{"compound": "Hf4O4Ti3Zr", "space_group": "Cm", "system": "+1.6% (010) biaxial strain", "method": "DFT (PBEsol)", "N(E) within ~0.4 eV of EF [states/eV per atom]": 0.393, "strain energy per atom [meV atom⁻¹]": 7.883, "mean in-plane normal stress in the tension-positive convention [GPa]": 5.701}
{"compound": "spinel-type Li2MoO4", "method": "DFT (PBEsol)", "cell volume per atom [Å³/atom]": 10.5, "lab value": "Li2MoO4 (R-3): volume = 13.49 Å³/atom (150 K, diffraction)"}
{"compound": "CdZn", "space_group": "Pm-3m", "method": "vdW-DF-cx", "cell volume per atom [Å³/atom]": 17.3}
{"compound": "BiSbSe2Te", "space_group": "R-3m", "method": "mBEEF", "electron band mass [m0]": 0.15}
{"compound": "HfP2Sb2Zr3", "space_group": "P3m1", "method": "DFT (PBEsol)", "elastic constant C33 [GPa]": 209.3, "elastic constant C44 [GPa]": 122.3, "Poisson's ratio νH in the Hill approximation": 0.259, "vL (polycrystal) [km/s]": 5.393, "transverse sound velocity vt of the polycrystalline aggregate [km/s]": 3.078, "Debye temperature (elastic) [K]": 372.3}
{"compound": "CuS2Tl", "space_group": "P-4m2", "method": "BEEF-vdW", "ΔEf [eV per atom]": -0.24, "lab value": "CuS2Tl (I-42d): formation enthalpy = -98.61 kJ/mol (298 K, EMF with liquid electrolyte)"}
{"compound": "B2O9S2", "space_group": "C2", "system": "P = 1.5 GPa", "method": "DFT-LDA", "calculated lowest direct bandgap [eV]": 7.487}
{"compound": "Ba2CuInO3S", "space_group": "P4/nmm", "method": "DFT (r2SCAN)", "calculated lowest direct bandgap [eV]": 0.889}